Simulation summary

r²SCAN gives tetragonal AlInTiY (P4mm, no. 99) (remark: not the ground state) an average volume per atom of 21.4 Å3/atom.

r²SCAN gives orthorhombic Cu$_5$Nb (Cmmm, no. 65) an average volume per atom of 12.7 Å3/atom.

r²SCAN gives monoclinic ordered Al$_{0.75}$Ga$_{0.25}$O (C2, no. 5) an average volume per atom of 12.8 Å3/atom.

BEEF-vdW gives Y3Zn2Ga (P-3m1) an average volume per atom of 23.0 Å3/atom.

SevenNet-0+D3(BJ) (machine-learned potential) gives trigonal Ag$_2$LiCsTe$_2$ (P$\bar{3}$m1, no. 164) an average volume per atom of 28.5 Å3/atom.

HSE gives CsZnTlF4 (I4mm) an average volume per atom of 18.9 Å3/atom.

HSE gives tetragonal ordered Si$_{0.1}$Ge$_{0.9}$ (I$\bar{4}$m2, no. 119) (+0.8% uniaxial strain along [110]) an average volume per atom of 22.7 Å3/atom.

HSE predicts that Cu7Co (Fm-3m) (remark: not the ground state) has an average volume per atom of 12.1 Å3/atom.

GGA-PBEsol predicts that BiGeSb3SiZn2 (P1) has an average volume per atom of 28.3 Å3/atom.

SCAN gives cubic InAg$_2$Hf (Fm$\bar{3}$m, no. 225) an average volume per atom of 18.6 Å3/atom.

r²SCAN predicts that SrRh2Sb2 (P3221) has an average volume per atom of 24.6 Å3/atom.

r²SCAN gives tetragonal ordered TiZn$_{0.75}$Hg$_{0.25}$ (I4/mmm, no. 139) an average volume per atom of 16.2 Å3/atom.

GGA-PBEsol predicts that orthorhombic W$_3$Ti (Cmcm, no. 63) has an average volume per atom of 15.5 Å3/atom.

LDA gives monoclinic GaInCdSe$_2$Te$_2$ (C2, no. 5) an average volume per atom of 28.9 Å3/atom.

HISS gives orthorhombic Pd$_3$Eu$_2$ (Immm, no. 71) an average volume per atom of 23.1 Å3/atom.

rigid-ion Morse (force field) predicts that orthorhombic ordered Mg$_{0.75}$Zn$_{0.25}$O (Cmmm, no. 65) (-2% biaxial strain in the (001) plane) has an average volume per atom of 9.2 Å3/atom.

rVV10 predicts that CaMgRb2I6 (Pm) has an average volume per atom of 41.2 Å3/atom.

r²SCAN gives rhombohedral Ba$_2$KO$_6$At (R$\bar{3}$, no. 148) an average volume per atom of 17.4 Å3/atom.

GGA-PBEsol predicts that orthorhombic Cr$_3$W$_2$Si (Amm2, no. 38) has an average volume per atom of 12.8 Å3/atom.

HSE predicts that rhombohedral Zn$_2$HgMgS$_4$ (R3m, no. 160) (-2.4% biaxial strain in the (0001) plane) has an average volume per atom of 21.4 Å3/atom.

PET-MAD-S 1.6+D3(BJ) (machine-learned potential) gives cubic LaKCsFrI$_6$ (F$\bar{4}$3m, no. 216) an average volume per atom of 53.2 Å3/atom.

PET-OMat-S (machine-learned potential) predicts that Pt10InGa (C2/m) has an average volume per atom of 15.8 Å3/atom.

HSE06+D3(BJ) predicts that monoclinic ordered SnS$_{1.25}$Se$_{0.75}$ (Pm, no. 6) has an average volume per atom of 22.9 Å3/atom.

r²SCAN predicts that PdAgSn4 (P4/mmm) has an average volume per atom of 24.0 Å3/atom.

GGA-PBEsol predicts that orthorhombic Ni$_2$MgCa$_2$ (Immm, no. 71) has an average volume per atom of 20.3 Å3/atom.

SevenNet-0 (machine-learned potential) predicts that orthorhombic CaSiO$_3$ (Imma, no. 74) has an average volume per atom of 9.4 Å3/atom. In experiments on CaSiO3 (P-1), the volume is 12.18 Å³/atom (diffraction).

GGA-PBEsol gives monoclinic NbInO$_4$ (P2/c, no. 13) an average volume per atom of 12.0 Å3/atom. Experiment gives it a volume of 11.96 Å³/atom (diffraction).

PET-OMat-S (machine-learned potential) predicts that Ga2CO (P-4m2) has an average volume per atom of 12.5 Å3/atom.

GGA-PBEsol gives rhombohedral KAsF$_6$ (R$\bar{3}$, no. 148) (+3% uniaxial strain along [0001]) an average volume per atom of 14.8 Å3/atom. Experiment gives unstrained KAsF6 (R-3) a volume of 14.17 Å³/atom (291 K, diffraction).

optB88-vdW predicts that orthorhombic PtTe$_5$ (Cmmm, no. 65) (at 1.5 GPa) has an average volume per atom of 29.3 Å3/atom.

vdW-DF3-opt1 gives MgAg2Cu (I4/mmm) (-2.4% biaxial strain in the (110) plane) an average volume per atom of 15.4 Å3/atom.

HISS predicts that orthorhombic Co$_2$Gd$_2$Si$_5$Ge (Amm2, no. 38) has an average volume per atom of 15.5 Å3/atom.